- CrRu₃ (space group Pmmn): LDA density of states within about 0.2 eV of the Fermi energy 0.988 states/eV per atom
- Ru₅Ir (space group Cmmm), cell parameters taken from Fe₅Ir: r²SCAN density of states within about 0.2 eV of the Fermi energy 1.300 states/eV per atom
- Mn₄GeC₂As (space group P6̄m2): vdW-DF2 density of states within about 0.2 eV of the Fermi energy 0.607 states/eV per atom, spin polarization ratio near the Fermi energy -36.97 %, largest local magnetic moment (spin contribution) 2.003 μB
- Pd₂Au₃CoIn₃ (space group P6̄2m), at a pressure of 5 GPa: revTPSS density of states within about 0.2 eV of the Fermi energy 0.357 states/eV per atom, spin polarization ratio near the Fermi energy -11.35 %, largest local magnetic moment (spin contribution) 1.662 μB
- Mn2SeTe (space group Pmmn), +3% biaxial strain in the (001) plane, other dimensions held: r²SCAN (remark: not the ground state) density of states within about 0.2 eV of the Fermi energy 0.091 states/eV per atom, spin polarization ratio near the Fermi energy 92.61 %, largest local magnetic moment (spin contribution) 4.533 μB, strain energy Es 16.79 meV/atom, direction-averaged in-plane stress σip (positive for tension) 3.835 GPa
- InP (space group P6₃/mmc): LDA density of states within about 0.2 eV of the Fermi energy 0.342 states/eV per atom, Fermi velocity averaged over the Fermi surface 7.122 10⁵ m/s
- cubic perovskite SrNbO3 (space group Pm-3m), -0.8% biaxial strain in the (111) plane: r²SCAN density of states within about 0.2 eV of the Fermi energy 0.238 states/eV per atom, strain energy Es 1.553 meV/atom, direction-averaged in-plane stress σip (positive for tension) -2.193 GPa
- TiCo₄Pt₃ (space group I4/mmm), at a pressure of 9 GPa: GAM (remark: doubtful) density of states within about 0.2 eV of the Fermi energy 1.226 states/eV per atom, spin polarization ratio near the Fermi energy -52.17 %, largest local magnetic moment (spin contribution) 1.686 μB
- CuZnAs (space group P6₃mc), (112̄0) biaxial strain, ε = -4.5%: revTPSS density of states within about 0.2 eV of the Fermi energy 0.090 states/eV per atom
- Rh₈Au (space group I4/mmm): r²SCAN density of states within about 0.2 eV of the Fermi energy 1.548 states/eV per atom
- TaPd (space group R3̄m): HSE density of states within about 0.2 eV of the Fermi energy 0.755 states/eV per atom, Fermi velocity averaged over the Fermi surface 5.529 10⁵ m/s, isotropic shear modulus μ (Hill approximation) 54.29 GPa, Young's modulus (Voigt–Reuss–Hill average) 149.6 GPa, energy relative to the P4/nmm phase 331.2 meV/atom, VRH Poisson's ratio 0.378
- AuAg (space group P2₁/m), cell parameters taken from AuIn: optPBE-vdW density of states within about 0.2 eV of the Fermi energy 0.301 states/eV per atom
- Fe₂Si (space group P3̄m1), (0001) biaxial strain, ε∥ = +1%, ε⊥ = 0: MS1 (remark: doubtful) density of states within about 0.2 eV of the Fermi energy 0.256 states/eV per atom, spin polarization ratio near the Fermi energy 94.60 %, largest local magnetic moment (spin contribution) 2.668 μB
- EuCuAs (space group P6̄2m): GGA-PBEsol density of states within about 0.2 eV of the Fermi energy 1.470 states/eV per atom, spin polarization ratio near the Fermi energy 94.78 %, largest local magnetic moment (spin contribution) 6.534 μB, energy relative to the I41md phase 92.36 meV/atom [measured: EuCuAs (P63/mmc): ordered moment 6.95 μB (for Eu, at 1.5 K, by neutron diffraction, on a powder)]
- TaAlGe (space group I4mm), cell parameters taken from WAlGe: GGA-PBEsol density of states within about 0.2 eV of the Fermi energy 0.772 states/eV per atom, Fermi velocity averaged over the Fermi surface 3.721 10⁵ m/s
- corundum-type V₂O₃, +2.25% shear deformation between [0001] and [112̄0]: GGA-PBEsol density of states within about 0.2 eV of the Fermi energy 0.314 states/eV per atom, spin polarization ratio near the Fermi energy 23.15 %, largest local magnetic moment (spin contribution) 1.017 μB [measured: unstrained V2O3 (R-3c): ordered moment 1.2 μB (for V)]
- VRh (space group Cmmm), -3% biaxial strain in the (001) plane: MGGAC density of states within about 0.2 eV of the Fermi energy 0.527 states/eV per atom, Fermi velocity averaged over the Fermi surface 3.192 10⁵ m/s
- RuPt₆Ag₃ (space group P3m1): GGA-PBEsol density of states within about 0.2 eV of the Fermi energy 0.975 states/eV per atom
- ordered NiSi₀.₂₅Ge₀.₇₅ (space group Pm): r²SCAN density of states within about 0.2 eV of the Fermi energy 0.265 states/eV per atom
- BAl3N3Sb (space group P3m1): LDA density of states within about 0.2 eV of the Fermi energy 0.200 states/eV per atom
- Ag₇Cu₃ (space group C2/m), at a pressure of 12 GPa: TASK density of states within about 0.2 eV of the Fermi energy 0.226 states/eV per atom
- VS₂ (space group R3m), at a pressure of 0.5 GPa: r²SCAN density of states within about 0.2 eV of the Fermi energy 0.246 states/eV per atom, Fermi velocity averaged over the Fermi surface 1.490 10⁵ m/s, spin polarization ratio near the Fermi energy -71.24 %, largest local magnetic moment (spin contribution) 1.005 μB
- Pt₃In (space group I4/mmm): WC density of states within about 0.2 eV of the Fermi energy 0.903 states/eV per atom, Fermi velocity averaged over the Fermi surface 3.331 10⁵ m/s
- SrCaIrRh3 (space group R3m), +1% biaxial strain in the (11-20) plane: GGA-PBEsol density of states within about 0.2 eV of the Fermi energy 1.086 states/eV per atom, strain energy Es 2.649 meV/atom, direction-averaged in-plane stress σip (positive for tension) 2.282 GPa
- TaRhAl₅ (space group P4/mmm), cell parameters taken from ZrRhAl₅: rSCAN density of states within about 0.2 eV of the Fermi energy 0.443 states/eV per atom
- RuSe₄ (space group C2/m), (001) biaxial strain, ε∥ = +3%, ε⊥ = 0: r2SCAN+rVV10 density of states within about 0.2 eV of the Fermi energy 0.273 states/eV per atom, strain energy Es 19.63 meV/atom, direction-averaged in-plane stress σip (positive for tension) 4.749 GPa
- Hf₂Pd₃Au₄ (space group C2/m), uniaxial strain ∥ [010]: +2.4%, transverse dimensions constant: r²SCAN density of states within about 0.2 eV of the Fermi energy 0.322 states/eV per atom, strain energy Es 6.806 meV/atom, longitudinal stress in uniaxial tension (+) or compression (−) 5.178 GPa
- HgSbAs (space group P3m1): r2SCAN+D3(BJ) density of states within about 0.2 eV of the Fermi energy 0.276 states/eV per atom, energy relative to the R3m phase -10.79 meV/atom
- ZrRuCoMg (space group F4̄3m), cell parameters taken from ZrRuCoAl: HISS (remark: doubtful: the cells may be in different spin or electronic states, so their differences needn't come from the stated change) density of states within about 0.2 eV of the Fermi energy 0.690 states/eV per atom
- Ti₂SnN (space group P6₃/mmc), (0001) biaxial strain, ε = +2%: LDA density of states within about 0.2 eV of the Fermi energy 0.712 states/eV per atom
- W₂PtCo₂Si₄ (space group P3m1): r²SCAN density of states within about 0.2 eV of the Fermi energy 0.497 states/eV per atom, isotropic shear modulus μ (Hill approximation) 57.07 GPa, Young's modulus (Voigt–Reuss–Hill average) 157.2 GPa, elastic stiffness constant C11 285.9 GPa, elastic stiffness constant C12 169.8 GPa, elastic stiffness constant C13 178.0 GPa
- ZrScAg8 (space group C2/m): LDA density of states within about 0.2 eV of the Fermi energy 0.499 states/eV per atom